tetragonal Ta2W2Ag [I4/mmm] (cell parameters taken from Ta2W2Ru) was studied in DFT-r2SCAN, where its electronic DOS in a window of about ±0.2 eV centered on the Fermi energy equals 0.724 states/eV per atom, its directionally averaged bare plasma frequency equals 4.121 eV, its ħω_p,ab equals 4.519 eV, its intraband plasma frequency ω_p (E ∥ c) equals 3.180 eV, its orientation-averaged ρλ product equals 11.50 10⁻¹⁶ Ω m² and its bulk resistivity × MFP, basal plane equals 9.781 10⁻¹⁶ Ω m².
InAlSb2 [P-4m2] (+1% biaxial strain in the (001) plane) was studied in PET-OMAD-S (machine-learned potential), where its E_strained − E_unstrained equals 1.319 meV/atom and its average in-plane normal stress (+ tensile, − compressive) equals 0.674 GPa.
Hg2ZnSe3 [P3m1] (at 4 GPa) was studied in DFT (LDA), where its volume per atom equals 24.3 Å³/atom.
orthorhombic Ba4Hf3TiO12 [Amm2] was studied in DFT-r2SCAN (remark: doubtful: two programs disagree under PBEsol), where its hole effective mass (harmonic mean over directions) equals 1.348 mₑ.
Within HSE12, monoclinic La2NiIr [Cm] is found to have a calculated energy gap of 0.00 eV.
Within DFT-PBEsol, monoclinic Pd10MgZn [C2/m] is found to have a Θ_D (elastic) of 314.3 K.
cubic Cu3AuIn8 [Pm-3m] was studied in DFT-r2SCAN (remark: doubtful), where its mixing enthalpy with respect to Fm-3m AuIn2 and Fm-3m CuIn2 equals -1.604 meV/atom.
tetragonal GdCo2Si2 [P4/mmm] (cell parameters taken from GdIr2Si2) was studied in PET-OMat-S (machine-learned potential), where its frequency of the highest optical mode at Γ in the computed cell equals 323.6 1/cm.
Within vdW-DF-C09, hexagonal ScAg2Zn3 [P6/mmm] is found to have an electronic DOS in a window of about ±0.2 eV centered on the Fermi energy of 0.463 states/eV per atom.
Within DFT-r2SCAN, cubic FeIn [Pm-3m] is found to have a formation enthalpy of 0.39 eV per atom.
trigonal In4Ga2As3Sb3 [P3m1] (-0.5% [1-100] uniaxial strain) was studied in DFT-r2SCAN, where its cell parameter a equals 4.369 Å, its unit-cell edge length c equals 21.59 Å, its ρ_calc equals 5.514 g/cm3, its nearest-neighbor distance averaged over all atoms equals 2.639 Å, its shortest As–X distance (X in the first shell) equals 2.470 Å and its longest As bond length in the first coordination shell equals 2.672 Å.
Within WC, orthorhombic Y2Sc2As3S [Cmmm] is found to have an electronic DOS in a window of about ±0.4 eV centered on the Fermi energy of 0.276 states/eV per atom.
9R-barium ruthenate [R-3m] (-1.6% [0001] uniaxial strain) was studied in DFT-PBEsol (remark: without LO-TO splitting), where its ω_max(Γ) equals 695 1/cm. In experiments on unstrained BaRuO3 (9-layer polytype, R-3m), the highest zone-centre phonon is 625 cm⁻¹ (single crystal, 300 K, Raman scattering).
Within PBEsol+SOC, hexagonal CsPbCO3F [P-6m2] (under biaxial strain of +1% in the (0001) plane) is found to have an E_strained − E_unstrained of 1.040 meV/atom and an average in-plane normal stress (+ tensile, − compressive) of 0.928 GPa.
rhombohedral RbSnSb [R3m] was studied in MVS, where its average electron effective mass equals 0.31 mₑ.
Within DFT-r2SCAN, hexagonal ScAl2N3 [P-6m2] (+0.75% [1-100] uniaxial strain) (remark: without LO-TO splitting) is found to have an ω_max(Γ) of 803 1/cm.
tetragonal La2GeMoO8 [I-4] (under biaxial strain of +0.8% in the (001) plane) was studied in DFT-PBEsol, where its frequency of the lowest Γ-point optical mode (negative values denote imaginary frequencies) equals 73.51 1/cm, its average high-frequency dielectric constant equals 4.744, its orientationally averaged refractive index in the long-wavelength limit equals 2.178 and its optical anisotropy Δn (n_e − n_o) equals -0.055.
chernovite (yttrium arsenate) was studied in G0W0+BSE, where its binding energy E_bind of the lowest momentum-direct exciton equals 0.828 eV and its 589 nm refractive index with excitonic contributions included equals 1.853.
Within r2SCAN+D3(BJ), SiGeS4 [P21] is found to have a formation enthalpy of -0.65 eV per atom.
Within DFT-r2SCAN, monoclinic Ba4SrAu2S7O [Cm] (remark: without LO-TO splitting) is found to have an ω_max(Γ) of 474 1/cm.
ReMoB2 [Amm2] (on the lattice of ReCrB2) was studied in PET-OMat-S (machine-learned potential), where its frequency of the lowest Γ-point optical mode (negative values denote imaginary frequencies) equals 208.1 1/cm.
orthorhombic BaCaMgTe3 [Cmcm] was studied in PET-OMat-S (machine-learned potential), where its frequency of the lowest Γ-point optical mode (negative values denote imaginary frequencies) equals 23.54 1/cm.
tetragonal germanium diselenide (GeSe2) [I-42d] was studied in DFT-r2SCAN, where its cell parameter a equals 5.957 Å, its unit-cell edge length c equals 9.534 Å, its ρ_calc equals 4.526 g/cm3, its nearest-neighbor distance averaged over all atoms equals 2.372 Å, its shortest Ge–X distance (X in the first shell) equals 2.372 Å and its longest Ge bond length in the first coordination shell equals 2.372 Å. In the lab, it shows a = 5.731, c = 9.691 Å (powder X-ray diffraction). In the lab, GeSe2 (amorphous) shows a density of 4.16 g/cm³ (293 K).
orthorhombic Ga5AlP4Sb2 [Pmm2] (under biaxial strain of -1.5% in the (001) plane) was studied in DFT-PBEsol, where its volume per atom equals 22.3 Å³/atom.